TaNb7(100) slab (I4/mmm, no. 139), 11.6 Å film by BEEF-vdW → N(E) within ~0.2 eV of E_F 1.450 states/eV per atom
Sr2SnO4 (Cmce, no. 64), tin-site vanadium, 1 in 4 by DD-RSH-CAM → calculated widest band gap in the vicinity of the Fermi level 6.141 eV, calculated E_gap (HOMO-LUMO) 6.141 eV, net spin magnetic moment per cell 1 μB, highest spin magnetic moment among all atomic sites 1.008 μB; vs experiment: undoped Sr2SnO4 (Cmce): optical gap = 4.6 eV (roughly, at an unstated temperature, by optical absorption)
cubic ZrN, nitrogen-site selenium (Se_N), 1 in 27 by r2SCAN → N(E) within ~0.4 eV of E_F 0.330 states/eV per atom
Zr3Ti5N8 (F222), B substituting for N (site 2 of 5), 1 in 16 by r2SCAN+rVV10 → N(E) within ~0.4 eV of E_F 0.399 states/eV per atom
Mg4RhAg3 (P4/mmm, no. 123) by r2SCAN (remark: doubtful: the k-mesh, or the interpolation on it, may be too coarse) → cell length a 3.216 Å, c-axis length 13.24 Å
Ta5Ti3C8 (R3m), P substituting for C (site 2 of 8), 12.5% P by r2SCAN → N(E) within ~0.4 eV of E_F 0.346 states/eV per atom
In4Al5GaAs8Bi2 (C2) by PET-OMat-S (machine-learned potential) → G_VRH 29.35 GPa, polycrystalline Young's modulus (Hill) 73.97 GPa, largest normal-mode wavenumber at the simulation cell's Brillouin-zone center 337.1 1/cm, formation energy referenced to the I-4m2 phases of In2Al3As4Bi and In2Ga3As4Bi -2.947 meV per atom, Poisson's ratio (Voigt–Reuss–Hill average) 0.260, longitudinal sound velocity v_l (polycrystalline) 4.240 km s⁻¹
CaMg2Au2 (P2/m, no. 10), gold-site palladium (Pd_Au), 1 in 12 by r2SCAN → N(E) within ~0.4 eV of E_F 0.426 states/eV per atom
Ca5Ir3O12 (P-62m, no. 189), calcium-site hafnium (Hf_Ca) (7-fold site), 1 in 10 by PBEsol (remark: doubtful: the average over energy may be far from the value at the Fermi level itself, and can even change the other way) → N(E) within ~0.4 eV of E_F 0.470 states/eV per atom
Cu2ZnSnS4 (I-4, no. 82), zinc-site tantalum (Ta_Zn), 1 in 5 by HSE06 (remark: doubtful: it includes the strain energy of another functional's geometry) → substitutional energy 2.40 eV
YSc5N6 (P4/mmm, no. 123), scandium-site hafnium (Hf_Sc) (site 2 of 3), 1 in 20 by AM05 (remark: doubtful: it includes the strain energy of another functional's geometry) → substitutional energy -0.99 eV
Chevrel-phase KMo6S8 by r2SCAN+D3(BJ) → N(E) within ~0.4 eV of E_F 0.589 states/eV per atom
AuAg5 (P-62m) by r2SCAN → cell length a 5.007 Å, c-axis length 4.790 Å
δ-WN (P-6m2), F substituting for N, 25% F by r2SCAN+SOC → N(E) within ~0.4 eV of E_F 0.411 states/eV per atom
CaBiO2Cl(110) slab (P2_1/m, no. 11), 10.2 Å film by PBEsol → surface energy σ 0.47 J/m^2
CeRu4P12 (Im-3), neutral P-on-Ru antisite, 34-atom cell by optB88-vdW+SOC (remark: doubtful: the moment doesn't fit the electron count, so bands are partly filled on this k-mesh) → net spin magnetic moment per cell 2.044 μB, highest spin magnetic moment among all atomic sites 0.836 μB, largest absolute orbital contribution to an atom's magnetic moment 0.416 μB
Ca2Pt4Zn3Sn (P-4m2, no. 115) by SOGGA → N(E) within ~0.4 eV of E_F 0.362 states/eV per atom
Pt3Al (Pm-3m), (311) surface, 4.7 Å film by MACE-MPA-0 (machine-learned potential) → surface energy σ 1.78 J/m^2
Ca3Pt6PdB2 (C2/m, no. 12), neutral boron vacancy (V_B), 36-atom cell, from the pure elements by r2SCAN+SOC (remark: doubtful: it includes the strain energy of another functional's geometry) → ΔE_f 1.13 eV
Ti3MoNi2 (P4/mmm), neutral Ti vacancy (next to 8 Ni and 6 Ti), 24-atom cell by r2SCAN → average outward displacement of the defect's nearest neighbors 0.039 Å, largest displacement of a host atom 0.244 Å
W5Mo(110) slab (P4/mmm, no. 123), 8.9 Å film by PBEsol → electron work function 4.92 eV
Zr4RhGe (I422, no. 97), germanium-site tin (Sn_Ge), 1 in 4 by PBEsol → substitutional energy 1.11 eV
Fe5NiAl6(010) slab (Cmmm, no. 65), 6.0 Å film by r2SCAN → net magnetization 0.92 μB/atom
Sc4RhPd3(110) slab (P4/mmm, no. 123), 9.1 Å film by r2SCAN → calculated energy gap 0.00 eV